First-principles data

crystal; space group; system; method; remark; result; expt.
L21 MnCo2Ge; -; transition: Curie; r2SCAN linear response, Monte Carlo; -; Curie temperature from linear response 1087 K; Curie temperature = 905 K (bulk)
tetragonal Ga3Co4Ta; I4/mmm; (114) facet; r²SCAN; -; workfunction 4.71 eV; -
CuAl2-type Ta2Ni; I4/mcm; -; r²SCAN; -; 300 K resistivity of 8-nm-wide square nanowires calculated with the r²SCAN functional 37.6 micro-ohm cm; -
tetragonal In3AgP2Te2; P-4m2; -; strained cells' levels (r2SCAN, without spin-orbit coupling); -; conduction-band deformation potential 5.6 eV; -
monoclinic Fe3Ca8N8; C2/m; -; r²SCAN; -; volume-normalized absorption cross-section of a small spherical particle in water, averaged over λ = 400–700 nm 8.8 μm² per μm³; -
RbSnTe2; I4/mcm; -; r2SCAN+rVV10; -; magnetic moment 0.00 μB/atom; -
orthorhombic Sc2YO4; Cmcm; -; r²SCAN; -; formation enthalpy -3.65 eV/atom; -
cubic MnU; Fd-3m; -; GGA-PBEsol; -; magnetic moment 0.49 μB/atom; -
tetragonal Fe2NdGe2; I4/mmm; (105) facet; r²SCAN; -; workfunction 3.65 eV; -
monoclinic Os2Mg3P2; C2/m; -; r²SCAN; -; magnetic moment 0.00 μB/atom; -
orthorhombic PbPd2K; Pmmn; -; r²SCAN; -; "signed spin polarisation of the current (majority +, minority −) 0.00 %; ħω_p (minimum over directions) 1.25 eV; largest principal plasma frequency 6.12 eV; ρλ 20.6 10⁻¹⁶ Ω m²; resistivity times electron mean free path along the axis where the product is smallest 10.4 10⁻¹⁶ Ω m²; (ρλ)_max (worst axis) 141.6 10⁻¹⁶ Ω m²"; -
tetragonal Zn3CaSe4; I-42m; -; HSE; -; V/N 25.9 Å3/atom; -
trigonal tin dioxide; P3121; -; HSE; -; magnetic moment 0.00 μB/atom; -
orthorhombic Cu3RuLu2Si4; Pma2; no spin; r²SCAN; -; "crystal density 8.17 g/cm3; cohesive energy 5.18 eV/atom; N(EF) 0.289 per eV per atom"; -
monoclinic Ga3CuMg3; C2/m; -; G0W0@r2SCAN; -; "inelastic lifetime τ of 2 eV electrons in the G0W0 approximation 11.0 fs; mean free path for inelastic scattering of 2 eV electrons at the G0W0 level 7.9 nm; mean free path for inelastic scattering of 5 eV electrons at the G0W0 level 2.2 nm; inelastic lifetime τ of 2 eV holes in the G0W0 approximation 6.9 fs; G0W0 hole inelastic mean free path at 2 eV 4.5 nm"; -
tetragonal Hf2ScSb; I-4; -; r2SCAN, with independent particles; -; "365 nm k value of the film 2.10; real part of the film's complex refractive index at 365 nm 2.53"; -
Y4Te2SeS4; C2/m; -; r2SCAN+rVV10; -; "κL along a at 300 K (BTE, r2SCAN) 3.13 W/m·K; b-axis κl at T = 300 K obtained by solving the BTE with the r²SCAN functional 2.68 W/m·K; lattice thermal conductivity along the c axis at 300 K (BTE, r2SCAN) 3.17 W/m·K; Λ at κ_cum/κL = 0.5 (r2SCAN phonon BTE, 300 K) 24.5 nm; Tr(κL)/3 of the isotopically pure material at 300 K (BTE, r2SCAN functional) 3.02 W/m·K; 4ph scattering rate Γ_4ph normalised by the total rate for heat-carrying modes at 300 K (BTE with r2SCAN force constants) 12.2 %"; -
CuBe2GaS4; I-42m; temperature: 300; HSE; -; "lattice thermal conductivity (LTC) along the highest-LTC direction, HSE06-BTE, 300 K 20.69 W/m·K; isotopically pure mean κL at 300 K (HSE06, BTE) 19.94 W/m·K; τ_4ph⁻¹/τ_tot⁻¹ for heat-carrying phonons at T = 300 K (HSE06, Boltzmann equation) 10.8 %; phonon mean free path at 50% cumulative lattice thermal conductivity at 300 K (BTE, HSE06) 182.8 nm; κph(300 K) along a from HSE06 Boltzmann transport calculations 20.69 W/m·K; bb component of the lattice thermal conductivity tensor at 300 K (BTE with HSE06 force constants) 20.69 W/m·K"; -
orthorhombic PtTiSi; Pnma; (112) facet; r²SCAN; -; workfunction 4.63 eV; -
BaLa2Cu2O6; I4/mmm; -; r2SCAN+U; -; formation enthalpy -2.55 eV/atom; -
K5Sn2; R-3m; -; r2SCAN+rVV10; the magnetic order is undecided; "max. atomic moment 0.07 μB; Js 0.03 T; spin polarization ratio at the Fermi energy (absolute value) 4 %"; -
orthorhombic Ni3Ba2N2; Aea2; -; r2SCAN, from the Fermi surface; -; average Drude plasma frequency 2.13 eV; -
tetragonal Ba122; I4/mmm; (103) facet; r²SCAN; -; workfunction 3.55 eV; BaFe2As2 (122-type iron arsenide, I4/mmm): work function = 1.8 eV ((001) face, photoemission spectroscopy)
orthorhombic GeSeS; I212121; wavelength: 980, thickness: 1500, diameter: 30, bias: 3, gap: HSE06, bands: hse06; a photodiode's simulation (drift-diffusion, with HSE06's gap and carriers and r2SCAN+rVV10's spectrum); -; "quantum efficiency at a wavelength of 980 nm 0.00 %; bandwidth × quantum efficiency 0.00 GHz"; -